{"compound": "L12 PdCu3", "space_group": "Pm-3m, cubic", "method": "DFT-PBE", "a-axis lattice constant [Å]": 3.715, "ρ_calc [g/cc]": 9.619, "average nearest-neighbor distance ⟨dNN⟩ [Å]": 2.627, "shortest interatomic distance d_min [Å]": 2.627, "experiment": "a = 3.65 Å (L1_2)"}
{"compound": "rutile germania", "system": "Bi-on-Ge substitution (Bi_Ge), 1 in every 8 substituted", "method": "DFT-PBEsol", "a-axis lattice constant [Å]": 4.536, "cell parameter along the c axis [Å]": 2.973, "⟨dNN⟩ (dopant site, 6-fold coordination) [Å]": 2.125, "relative change in mean atomic volume [%]": 7.478}
{"compound": "hexagonal TaSeTe", "space_group": "P-6m2, hexagonal", "method": "rev-vdW-DF2", "a-axis lattice constant [Å]": 3.541, "cell parameter along the c axis [Å]": 13.49}
{"compound": "tetragonal LiCuO", "space_group": "I4/mmm, tetragonal", "system": "Na-on-Li substitution (Na_Li), 1 in every 12 substituted", "method": "DFT-PBE", "a-axis lattice constant [Å]": 8.525, "cell parameter along the c axis [Å]": 3.966, "⟨dNN⟩ (dopant site, 4-fold coordination) [Å]": 2.282, "relative change in mean atomic volume [%]": 2.757}
{"compound": "tetragonal MoGeSi", "space_group": "I4mm, tetragonal", "method": "DFT-PBEsol", "a-axis lattice constant [Å]": 3.246, "cell parameter along the c axis [Å]": 8.010, "ρ_calc [g/cc]": 7.737, "average nearest-neighbor distance ⟨dNN⟩ [Å]": 2.618, "shortest interatomic distance d_min [Å]": 2.616}
{"compound": "molybdenum disulphide", "system": "two-dimensional structure", "method": "DFT (LDA)", "a-axis lattice constant [Å]": 3.119, "height difference Δz between the highest and lowest atoms [Å]": 3.107}
{"compound": "orthorhombic CoNi3B2", "space_group": "Fmm2, orthorhombic", "method": "DFT-PBEsol", "a-axis lattice constant [Å]": 4.185, "lattice parameter b [Å]": 6.952, "cell parameter along the c axis [Å]": 6.965, "ρ_calc [g/cc]": 8.412, "average nearest-neighbor distance ⟨dNN⟩ [Å]": 2.100, "shortest interatomic distance d_min [Å]": 2.092}
{"compound": "trigonal In2AlN3", "space_group": "P3m1, trigonal", "system": "Ga-on-Al substitution (Ga_Al) (site 2 of 2), 1 in every 6 substituted", "method": "DFT-r2SCAN", "a-axis lattice constant [Å]": 3.402, "cell parameter along the c axis [Å]": 16.65, "⟨dNN⟩ (dopant site, 4-fold coordination) [Å]": 2.054, "relative change in mean atomic volume [%]": 0.444}
{"compound": "trigonal ZrPI", "space_group": "P3m1, trigonal", "method": "PBE+D3(BJ)", "a-axis lattice constant [Å]": 3.823, "cell parameter along the c axis [Å]": 6.225, "ρ_calc [g/cc]": 5.251, "average nearest-neighbor distance ⟨dNN⟩ [Å]": 2.692, "mean spacing of neighbouring layers [Å]": 6.225}
{"compound": "trigonal MgZn3O4", "space_group": "P3m1, trigonal", "system": "Al-on-Zn substitution (Al_Zn) (site 1 of 3), 1 in every 12 substituted", "method": "DFT-PBE", "a-axis lattice constant [Å]": 3.287, "cell parameter along the c axis [Å]": 10.54, "⟨dNN⟩ (dopant site, 4-fold coordination) [Å]": 1.823, "relative change in mean atomic volume [%]": -0.176}
{"compound": "WFeCo2P2", "space_group": "Pmn21", "method": "DFT-PBEsol", "a-axis lattice constant [Å]": 3.607, "lattice parameter b [Å]": 5.683, "cell parameter along the c axis [Å]": 6.577, "ρ_calc [g/cc]": 10.34, "average nearest-neighbor distance ⟨dNN⟩ [Å]": 2.217, "shortest interatomic distance d_min [Å]": 2.152}
{"compound": "tetragonal PdAu", "space_group": "P4/nmm, tetragonal", "system": "Ga-on-Pd substitution (Ga_Pd), 1 in every 16 substituted", "method": "DFT-PBE", "a-axis lattice constant [Å]": 2.854, "cell parameter along the c axis [Å]": 8.141, "⟨dNN⟩ (dopant site, 12-fold coordination) [Å]": 2.825, "relative change in mean atomic volume [%]": -0.078}
{"compound": "hcp technetium", "method": "DFT-PBEsol", "a-axis lattice constant [Å]": 2.723, "cell parameter along the c axis [Å]": 4.352, "ρ_calc [g/cc]": 11.64, "average nearest-neighbor distance ⟨dNN⟩ [Å]": 2.684, "shortest interatomic distance d_min [Å]": 2.684, "experiment": "a = 2.735, c = 4.388 Å (hcp), density 11.5 g/cm³ (at STP)"}
{"compound": "rhombohedral Ni4GeSi3", "space_group": "R3, rhombohedral", "system": "Pb-on-Ge substitution (Pb_Ge), 1 in every 4 substituted", "method": "DFT-PBEsol", "a-axis lattice constant [Å]": 6.401, "cell parameter along the c axis [Å]": 8.046, "⟨dNN⟩ (dopant site, 7-fold coordination) [Å]": 2.621, "relative change in mean atomic volume [%]": 3.181}
{"compound": "HfPtS4", "space_group": "P2/m", "method": "PBE+D3(BJ)", "a-axis lattice constant [Å]": 5.634, "lattice parameter b [Å]": 3.590, "cell parameter along the c axis [Å]": 5.862, "ρ_calc [g/cc]": 7.034, "average nearest-neighbor distance ⟨dNN⟩ [Å]": 2.441, "β (conventional cell) [deg]": 92.29}
{"compound": "monoclinic ZrTiSe3Te", "space_group": "Pm, monoclinic", "method": "PBE+D3(BJ)", "a-axis lattice constant [Å]": 6.148, "lattice parameter b [Å]": 3.624, "cell parameter along the c axis [Å]": 6.349}
{"compound": "rhombohedral Sc2InGaO6", "space_group": "R3, rhombohedral", "method": "DFT-PBEsol", "a-axis lattice constant [Å]": 5.281, "cell parameter along the c axis [Å]": 14.14, "ρ_calc [g/cc]": 5.406, "average nearest-neighbor distance ⟨dNN⟩ [Å]": 2.019, "mean interatomic distance between scandium and its 6 nearest neighbouring atoms [Å]": 2.117}
{"compound": "trigonal SnSi4C5", "space_group": "P3m1, trigonal", "system": "Ga-on-Si substitution (Ga_Si) (site 4 of 4), 1 in every 16 substituted", "method": "DFT-r2SCAN", "a-axis lattice constant [Å]": 3.176, "cell parameter along the c axis [Å]": 13.14, "⟨dNN⟩ (dopant site, 4-fold coordination) [Å]": 2.017, "relative change in mean atomic volume [%]": 0.551}
{"compound": "NaLi7O4", "space_group": "P-43m", "system": "Co substituting for Na, 1 in 4", "method": "DFT-PBE", "a-axis lattice constant [Å]": 4.767, "⟨dNN⟩ (dopant site, 10-fold coordination) [Å]": 2.240, "relative change in mean atomic volume [%]": -0.946}
{"compound": "trigonal CdZnSSe", "space_group": "P3m1, trigonal", "system": "Te-on-S substitution (Te_S), 1 in every 9 substituted", "method": "DFT-r2SCAN", "a-axis lattice constant [Å]": 4.074, "cell parameter along the c axis [Å]": 6.812, "⟨dNN⟩ (dopant site, 4-fold coordination) [Å]": 2.687, "relative change in mean atomic volume [%]": 2.097}
{"compound": "R-niobium(V) oxide", "method": "DFT-PBE", "a-axis lattice constant [Å]": 12.90, "lattice parameter b [Å]": 3.835, "cell parameter along the c axis [Å]": 4.036, "ρ_calc [g/cc]": 4.421, "average nearest-neighbor distance ⟨dNN⟩ [Å]": 1.848, "β (conventional cell) [deg]": 90.67, "experiment": "Nb2O5 (phase not stated): density 4.47 g/cm³ (given as specific gravity)"}
{"compound": "TiGeO4", "space_group": "Cmmm", "system": "N substituting for O (next to 2 Ge and 1 Ti), 12.5% N", "method": "DFT-r2SCAN", "a-axis lattice constant [Å]": 6.414, "lattice parameter b [Å]": 6.522, "cell parameter along the c axis [Å]": 2.912, "⟨dNN⟩ (dopant site, 3-fold coordination) [Å]": 1.986, "relative change in mean atomic volume [%]": 2.267}
{"compound": "Hf3ZrO8", "space_group": "P-42m", "method": "DFT-PBEsol", "a-axis lattice constant [Å]": 5.036, "cell parameter along the c axis [Å]": 5.142, "ρ_calc [g/cc]": 9.610, "average nearest-neighbor distance ⟨dNN⟩ [Å]": 2.057, "mean interatomic distance between hafnium and its 4 nearest neighbouring atoms [Å]": 2.056}
{"compound": "tetragonal PrAg2Si2", "space_group": "I4/mmm, tetragonal", "method": "DFT-PBE", "a-axis lattice constant [Å]": 4.250, "cell parameter along the c axis [Å]": 10.77, "ρ_calc [g/cc]": 7.049, "average nearest-neighbor distance ⟨dNN⟩ [Å]": 2.622, "shortest interatomic distance d_min [Å]": 2.327, "experiment": "a = 4.235, c = 10.68 Å (diffraction)"}